r²SCAN+D3(BJ) predicts that beta-C2H2O4 (at 2 GPa) has a volume of 8.4 Å³/atom. In experiments on C2H2O4 (P21/c) at ambient pressure, the volume is 9.70 Å³/atom (228 K, diffraction).
HISS gives Sc2YAlN4 in P4mm, no. 99 a volume of 11.6 Å³/atom.
PBEsol predicts that CsRb2KH4 in P4/mmm has a volume of 26.6 Å³/atom.
PET-OMat-S (machine-learned potential) gives LaLuCo2Si2 in Imma, no. 74 (-2.4% uniaxial strain along [100]) a volume of 18.6 Å³/atom.
PET-MAD-S 1.6 (machine-learned potential) gives AgInAt4 in I-4, no. 82 (-1.6% biaxial strain in the (001) plane) a volume of 42.1 Å³/atom.
PBEsol gives InVO4 in I41/amd, no. 141 a volume of 12.2 Å³/atom. As measured, InVO4 (Cmcm) has a volume of 13.53 Å³/atom (diffraction).
r²SCAN gives RbKLi2Se2 in P4mm, no. 99 (-1.5% biaxial strain in the (110) plane) a volume of 25.0 Å³/atom.
LDA predicts that FeGa in Pm-3m, no. 221 has a volume of 11.4 Å³/atom. Experimentally, FeGa (R-3m) has a volume of 13.33 Å³/atom (diffraction).
PBEsol predicts that Ti2Ir in I4/mmm, no. 139 has a volume of 14.9 Å³/atom.
HSE06+D3(BJ) gives HfTiS2Se2 in P-3m1, no. 164 a volume of 20.7 Å³/atom.
r²SCAN gives ScZrRuCo in P4mm a volume of 16.2 Å³/atom.
PBEsol gives Mo3Al in Immm, no. 71 a volume of 15.1 Å³/atom.
r²SCAN+D4 predicts that LiZn2GaS4 in I-42m, no. 121 (at 5 GPa) has a volume of 18.2 Å³/atom.
PBEsol gives Ba3Ti2O7 in Fmm2, no. 42 (at 7.5 GPa) a volume of 13.3 Å³/atom.
rev-vdW-DF2 predicts that Pb4AsI5 in C2/m, no. 12 has a volume of 40.7 Å³/atom.
r²SCAN predicts that Y2Se3 in C2/m (+1.5% biaxial strain in the (001) plane) has a volume of 29.5 Å³/atom.
PBEsol predicts that BaIn2P2 in R-3m, no. 166 has a volume of 27.3 Å³/atom. In experiments on BaIn2P2 (P21/m), the volume is 26.92 Å³/atom (90 K, diffraction).
GAM gives TiZrC in P3m1, no. 156 a volume of 15.2 Å³/atom.
r²SCAN gives PdNiAs in P-62m, no. 189 a volume of 13.8 Å³/atom.
MACE-MPA-0 (machine-learned potential) gives Ga2SbAs in Cm, no. 8 a volume of 26.7 Å³/atom.
PBEsol predicts that Ti2C in P-3m1 has a volume of 13.0 Å³/atom.
r²SCAN predicts that NbNi4 in I4/m, no. 87 has a volume of 11.8 Å³/atom.
r²SCAN+D3(BJ)-ATM gives Cs2RbTlCl4 in I4/mmm, no. 139 (+1% uniaxial strain along [001]) a volume of 38.6 Å³/atom.
r²SCAN gives Ti6TaMoGe4 in C2/m a volume of 15.7 Å³/atom.
BEEF-vdW gives Tl2Ga2STe3 in P3m1, no. 156 a volume of 34.9 Å³/atom.
optB86b-vdW predicts that Ba4RhAsBr2 in P2/m, no. 10 has a volume of 36.0 Å³/atom.
PBEsol predicts that HfRuCu4 in F-43m has a volume of 12.9 Å³/atom.
r²SCAN predicts that Pb3Zr2SnO9 in P3m1, no. 156 has a volume of 14.4 Å³/atom.
r²SCAN predicts that Nb4Mn in I4/m, no. 87 (+1% biaxial strain in the (001) plane) has a volume of 16.7 Å³/atom.
HSE06 gives Sn4CGe3 in P-4m2 a volume of 25.1 Å³/atom.
HISS+SOC predicts that LaGaSe2 in P21 (at 2 GPa) has a volume of 24.2 Å³/atom.
r²SCAN+D3(BJ) gives TaSe2 in R-3m, no. 166 (+3% biaxial strain in the (0001) plane) a volume of 23.5 Å³/atom. When unstrained TaSe2 (P63/mmc) is measured, the volume is 21.75 Å³/atom (diffraction).